CoMnO(PO4) (space group C2/c); DFT-r2SCAN; largest atomic moment 3.25 μB; magnetisation 0.00 T; lead of parallel spins over the best other order -18 meV per magnetic atom
Ca4Mn3O8 (space group F222); r2SCAN+U (remark: the magnetic order is undecided); largest atomic moment 4.25 μB; magnetisation 0.19 T; lead of parallel spins over the best other order -8 meV per magnetic atom
Mg2Ni5O8 (space group Immm); r2SCAN+U (remark: the magnetic order is undecided); largest atomic moment 1.63 μB; magnetisation 0.17 T; size of the spin polarisation at Fermi level 55 %; lead of parallel spins over the best other order -2.3 meV per magnetic atom
ε-iron(III) oxyhydroxide; r2SCAN+U; largest atomic moment 3.92 μB; magnetisation 0.00 T; lead of parallel spins over the best other order -192.5 meV per magnetic atom; vs lab value: FeO(OH) (Pnma): ordered moment 3.64 μB (for Fe, at 65 K, by neutron diffraction, on a powder); FeO(OH) (goethite, Pnma): saturation magnetisation 0.0025 T (weak parasitic ferromagnetism, approximate)
Rb2CrBr4 (space group P4/mmm); r2SCAN+U; largest atomic moment 3.53 μB; magnetisation 0.00 T; lead of parallel spins over the best other order -9 meV per magnetic atom
TlV5S8 (space group C2/m); DFT-PBEsol; largest atomic moment 0.31 μB; magnetisation 0.05 T; size of the spin polarisation at Fermi level 18 %; lead of parallel spins over the best other order 7 meV per magnetic atom
ClFe3O6Pb2 (space group P-1); r2SCAN+U (remark: the magnetic order is undecided); largest atomic moment 3.96 μB; magnetisation 0.29 T; lead of parallel spins over the best other order -5.2 meV per magnetic atom
GeScTi (space group Pnma); DFT-PBEsol (remark: the magnetic order is undecided); largest atomic moment 0.53 μB; magnetisation 0.20 T; size of the spin polarisation at Fermi level 11 %; lead of parallel spins over the best other order 0.0 meV per magnetic atom
Gd6AlSb2 (space group P-62m); DFT-PBE; largest atomic moment 7.41 μB; magnetisation 2.12 T; size of the spin polarisation at Fermi level 70 %; lead of parallel spins over the best other order 46 meV per magnetic atom
C2PtU2 (space group I4/mmm); DFT-r2SCAN; largest atomic moment 1.32 μB; magnetisation 0.48 T; size of the spin polarisation at Fermi level 35 %; lead of parallel spins over the best other order 33 meV per magnetic atom
FeMnO4Y (space group P2/m); r2SCAN+U; largest atomic moment 3.99 μB; magnetisation 0.00 T; lead of parallel spins over the best other order -140 meV per magnetic atom
K2CoI4 (space group P-421c); DFT-r2SCAN; largest atomic moment 2.48 μB; magnetisation 0.10 T; lead of parallel spins over the best other order 0.0 meV per magnetic atom
RbCrCl3 (space group P21/c); r2SCAN+U+rVV10; largest atomic moment 3.42 μB; magnetisation 0.00 T; lead of parallel spins over the best other order -3 meV per magnetic atom
Ga3GdPd2 (space group P6/mmm); DFT-r2SCAN; largest atomic moment 7.09 μB; magnetisation 0.00 T; size of the spin polarisation at Fermi level 0.0 %; lead of parallel spins over the best other order -3 meV per magnetic atom
PdTiF6 (space group P312); DFT-r2SCAN; largest atomic moment 1.45 μB; magnetisation 0.00 T; lead of parallel spins over the best other order -3.4 meV per magnetic atom
Mn3Cu3As2P (space group P-62m); DFT-r2SCAN; largest atomic moment 4.04 μB; magnetisation 0.44 T; size of the spin polarisation at Fermi level 27 %; lead of parallel spins over the best other order -233 meV per magnetic atom
CoCr2Se4 (space group C2/m); DFT-r2SCAN; largest atomic moment 2.81 μB; magnetisation 0.00 T; lead of parallel spins over the best other order -44 meV per magnetic atom
B3FeO6 (space group P6_3/mmc); r2SCAN+U; largest atomic moment 4.07 μB; magnetisation 0.00 T; lead of parallel spins over the best other order -9 meV per magnetic atom
Ag2F5K2 (space group Pmn2_1); DFT-r2SCAN (remark: the magnetic order is undecided); largest atomic moment 0.08 μB; magnetisation 0.02 T; size of the spin polarisation at Fermi level 17 %; lead of parallel spins over the best other order 1 meV per magnetic atom
MnPdGe (space group Pnma); DFT-r2SCAN; largest atomic moment 3.85 μB; size of the spin polarisation at Fermi level 3 %
F3PdTl (space group P6_3/mmc); DFT-r2SCAN; largest atomic moment 1.27 μB; magnetisation 0.00 T; lead of parallel spins over the best other order -488 meV per magnetic atom
AsCl5Mn4 (space group C2/m); r2SCAN+U+rVV10; largest atomic moment 4.46 μB; magnetisation 0.00 T; lead of parallel spins over the best other order -47 meV per magnetic atom
Mn2O6V (space group P4_2/mnm); r2SCAN+U; largest atomic moment 2.72 μB; magnetisation 0.95 T; lead of parallel spins over the best other order 17 meV per magnetic atom
FeNiO6Sr2 (space group Fm-3m); DFT-r2SCAN; largest atomic moment 2.83 μB; magnetisation 0.47 T; size of the spin polarisation at Fermi level 45 %; lead of parallel spins over the best other order 54 meV per magnetic atom; vs lab value: SrFe0.5Ni0.5O3 (alloy, Pm-3m): saturation moment per atom 0.36 μB (5 K, SQUID magnetometry)
iron orthovanadate (FeVO4) (space group I4_1md); r2SCAN+U; largest atomic moment 3.93 μB; magnetisation 0.00 T; lead of parallel spins over the best other order -71.2 meV per magnetic atom; vs lab value: FeVO4 (P-1): ordered moment 4.51 μB (for Fe, the largest of three sites, along the ellipse's major axis, at 2 K, by neutron diffraction)
GeMn2Se4 (space group P-42m); DFT-PBE; largest atomic moment 3.92 μB; magnetisation 0.00 T; lead of parallel spins over the best other order -170 meV per magnetic atom
AlMnSc (space group Imma); DFT-r2SCAN; largest atomic moment 3.50 μB; magnetisation 0.00 T; size of the spin polarisation at Fermi level 0.0 %; lead of parallel spins over the best other order -44 meV per magnetic atom
CaKO8 (space group Iba2); DFT-r2SCAN (remark: the magnetic order is undecided); largest atomic moment 0.33 μB; magnetisation 0.07 T; lead of parallel spins over the best other order -1 meV per magnetic atom
LaMn2Ni3 (space group Pmma); DFT-r2SCAN; largest atomic moment 3.72 μB; magnetisation 0.00 T; size of the spin polarisation at Fermi level 0.0 %; lead of parallel spins over the best other order -9 meV per magnetic atom; vs lab value: LaMn2Ni3 (alloy, P6/mmm): ordered moment 2.45 μB (for Mn, 30 K, neutron powder diffraction)
Cr3H2O8Os (space group C2/m); DFT-r2SCAN; largest atomic moment 2.37 μB; magnetisation 0.56 T; lead of parallel spins over the best other order -111 meV per magnetic atom
Ca3AgRuO6 (space group C2); DFT-r2SCAN; largest atomic moment 1.59 μB; magnetisation 0.00 T; lead of parallel spins over the best other order -12 meV per magnetic atom
Ca4FeO5 (space group C2/m); r2SCAN+U; largest atomic moment 3.52 μB; magnetisation 0.00 T